At the DFT-HSE06 level, potassium tritelluride (K₂Te₃) in Cmc2₁ shows a calculated direct band gap of 1.09 eV and a calculated Eg^SOC of 0.88 eV.
According to DFT-HSE06, Ba₃O₄Pt in P4/mbm has a calculated direct band gap of 1.30 eV.
At the DFT-HSE06 level, Ag2HgGeSe2S2 in C2 shows a calculated direct band gap of 0.93 eV.
According to DFT-HSE06, Co₃F₄O₂ in P2₁/c has a calculated direct band gap of 2.28 eV.
According to DFT-HSE06, Ag₂O₉W₂Zn₂ in P-3c1 has a calculated direct band gap of 3.41 eV, a calculated Eg^SOC of 3.34 eV, a calculated density of 7.55 g cm⁻³ and a formation energy with respect to competing phases of 40 meV atom⁻¹.
According to r²SCAN+rVV10, I₆Li₃Sc in C2 has a calculated direct band gap of 2.63 eV.
At the DFT-HSE06 level, ClO₂SbZn in P2₁/c shows a calculated direct band gap of 4.39 eV.
At the DFT-HSE06 level, AsGaOSr in P6₃mc shows a calculated direct band gap of 2.23 eV.
At the DFT-HSE06 level, RbSbSe₂ in P-1 shows a calculated direct band gap of 2.29 eV.
According to DFT-HSE06, Ba₄In₂Se₅Te₂ in P4/mbm has a calculated direct band gap of 2.75 eV and a calculated Eg^SOC of 2.53 eV.
According to DFT-r2SCAN, bismuth indate (BiInO₃) in Pna2₁ has a calculated direct band gap of 3.57 eV.
According to DFT-HSE06, Cs2Ga2Sb2O7 in P-3m1 has a calculated direct band gap of 4.76 eV and a calculated Eg^SOC of 4.66 eV.
According to DFT-HSE06, indium hydroxide (In(OH)₃) in R-3 has a calculated direct band gap of 4.75 eV and a calculated Eg^SOC of 4.63 eV. In the lab, In(OH)3 (Im-3) shows a band gap of 5.17 eV and a band gap of 5.15 eV.
According to DFT-HSE06, KTmHgS3 in Cmcm (remark: 4f levels left out) has a calculated direct band gap of 2.95 eV and a calculated Eg^SOC of 2.90 eV.
According to DFT-HSE06, Ge₃Mg₂O₈ in C2/m has a calculated direct band gap of 5.60 eV and a calculated Eg^SOC of 5.32 eV.
According to DFT-HSE06, lanthanum cobaltite (LaCoO₃) in C2/c has a calculated direct band gap of 2.61 eV, a calculated density of 7.21 g cm⁻³ and a formation energy with respect to competing phases of 2 meV atom⁻¹. As measured, LaCoO3 (perovskite, R-3c) has a band gap of 0.8 eV (approximate value) and a density of 7.3 g/cm³ (from unit-cell volume).
According to DFT-HSE06, BaF₅In in P2₁2₁2₁ has a calculated direct band gap of 6.53 eV.
At the DFT-HSE06 level, CuO₃V in C2/c shows a calculated direct band gap of 2.12 eV.
According to DFT-HSE06, silica (SiO₂) in I-42d has a calculated direct band gap of 7.73 eV. In experiments on SiO2 (P42/mnm), the optical gap is 8.75 eV (single crystal, 290 K, optical absorption threshold).
According to DFT-HSE06, Zn2GeSe4 in I-42m has a calculated direct band gap of 2.54 eV and a calculated Eg^SOC of 2.40 eV.
At the DFT-r2SCAN level, potassium tetraperoxotantalate (K₃Ta(O₂)₄) in I-42m shows a calculated direct band gap of 4.11 eV and a calculated Eg^SOC of 3.94 eV.
According to DFT-HSE06, ordered Mg₀.₄Zn₀.₆Se in I-4m2 has a calculated direct band gap of 2.84 eV and a calculated Eg^SOC of 2.70 eV.
According to DFT-HSE06, α-cesium molybdate in Pnma has a calculated direct band gap of 6.18 eV and a calculated Eg^SOC of 6.18 eV.
According to DFT-HSE06, ordered CdTe₀.₇₅Se₀.₂₅ in I-42m has a calculated direct band gap of 1.50 eV.
According to DFT-HSE06, cubic pyrochlore yttrium pyrogermanate has a calculated direct band gap of 5.39 eV, a calculated density of 5.97 g cm⁻³ and a formation energy with respect to competing phases of 11 meV atom⁻¹.
At the HSE06+D3 level, Al₂CaN₆Si₂Sr in P1 shows a calculated direct band gap of 4.66 eV, a calculated Eg^SOC of 4.66 eV, a calculated density of 3.83 g cm⁻³ and a formation energy with respect to competing phases of 9 meV atom⁻¹.
According to DFT-r2SCAN, SSe₂Zn₃ in Cc has a calculated direct band gap of 2.08 eV.
At the HSE06+D3 level, KLaTe2 in R-3m shows a calculated direct band gap of 2.69 eV, a calculated Eg^SOC of 1.78 eV, a calculated density of 4.94 g cm⁻³ and a formation energy with respect to competing phases of -35 meV atom⁻¹.
At the DFT-HSE06 level, GeSi3O5 in Cmc21 shows a calculated direct band gap of 3.15 eV, a calculated Eg^SOC of 3.06 eV, a calculated density of 2.21 g cm⁻³ and a formation energy with respect to competing phases of 1047 meV atom⁻¹.
At the DFT-HSE06 level, NASICON-type silver zirconium phosphate shows a calculated direct band gap of 5.77 eV.
At the DFT-HSE06 level, LaIn3S6 in P21/m shows a calculated direct band gap of 2.05 eV and a calculated Eg^SOC of 2.00 eV.
According to DFT-HSE06, Al₂Ga₃La₃O₁₄Sn in P321 has a calculated direct band gap of 5.65 eV and a calculated Eg^SOC of 5.51 eV.